{"formula": "HoFeO3", "sg": "Pnma, orthorhombic", "expt.": "optical gap 2.07 eV (taking the gap as direct, at room temperature, from a Tauc plot of absorbance, on a polycrystal)", "xc": "r²SCANh", "remark": "4f levels left out", "calculated Eg^dir [eV]": 3.06}
{"formula": "KV4O10", "sg": "Cmcm, orthorhombic", "xc": "r²SCAN+D3", "ΔEf [eV per atom]": -2.54}
{"formula": "Sn4As3", "sg": "R-3m, rhombohedral", "expt.": "Sn4As3 (R3m): highest zone-centre phonon 178 cm⁻¹ (single crystal, polarized Raman)", "xc": "optB88-vdW", "remark": "without LO-TO splitting", "highest optical phonon frequency at Γ [cm^-1]": 163}
{"formula": "KAg2SbS4", "sg": "I-42m", "xc": "PBEsol", "ΔEf [eV per atom]": -0.37}
{"formula": "B2 MgAg", "expt.": "formation enthalpy -9.2 kcal/mol (298 K)", "xc": "r2SCAN", "ΔEf [eV per atom]": -0.22}
{"formula": "BaIn2O4", "sg": "P2_1/c, monoclinic", "expt.": "volume 14.68 Å³/atom (diffraction)", "xc": "r2SCAN", "V/N [Å³/atom]": 14.9}
{"formula": "Mn3Sn", "sg": "P6_3/mmc, hexagonal", "expt.": "ordered moment 3 μB (hexagonal, AB-stacked breathing kagome, for Mn, neutron diffraction)", "xc": "HSE06", "m_spin(Mn) [μB]": 4.38}
{"formula": "cubic BAs", "sg": "F-43m, cubic", "expt.": "refractive index 3.02 (single crystal, at 778 nm, Brewster angle)", "xc": "HSE06+D3", "remark": "of the electrons alone, at long wavelengths", "refractive index (RI)": 2.97, "refractive index anisotropy (Δn)": 0.000}
{"formula": "cubic diamond (C)", "case": "with r2SCAN cell and atomic positions", "expt.": "band gap 5.5 eV (diamond)", "xc": "G0W0@r²SCAN", "calculated E_gap [eV]": 5.80}
{"formula": "Cr2AlC MAX phase", "sg": "P6_3/mmc, hexagonal", "xc": "rev-vdW-DF2", "V/N [Å³/atom]": 11.0}
{"formula": "α-SnS", "expt.": "volume 24.19 Å³/atom (diffraction)", "xc": "AM05", "V/N [Å³/atom]": 23.8}
{"formula": "mullite-type BiMn2O5", "xc": "PBE+D3", "ion-clamped dielectric constant": 10.2}